Calculated properties

Rb2NaAlAs2 (space group Ibam, no. 72) by r²SCAN+rVV10 -> cell volume per atom 28 Å³ per atom
La3MnGa5O14 (space group P321, no. 150) by r²SCAN+U -> cell volume per atom 13 Å³ per atom
In2VTe4 (space group P-3m1) by r²SCAN+rVV10 -> cell volume per atom 33 Å³ per atom
Ba7MnFe6F34 (space group C2/m, no. 12) by r²SCAN+U -> cell volume per atom 15 Å³ per atom; vs experiment: volume 15.23 Å³/atom (diffraction)
PbTi2O6 (space group C2/m, no. 12) by DFT-r2SCAN -> cell volume per atom 12 Å³ per atom
ThFeAsN (space group P4/nmm, no. 129) by DFT-r2SCAN -> cell volume per atom 18 Å³ per atom
Sr5Sn2As6 (space group Pbam, no. 55) by r²SCAN+rVV10 -> cell volume per atom 29 Å³ per atom; vs experiment: volume 28.80 Å³/atom (150 K, diffraction)
MnInAlTe4 (space group I-4, no. 82) by r²SCAN+rVV10 -> cell volume per atom 33 Å³ per atom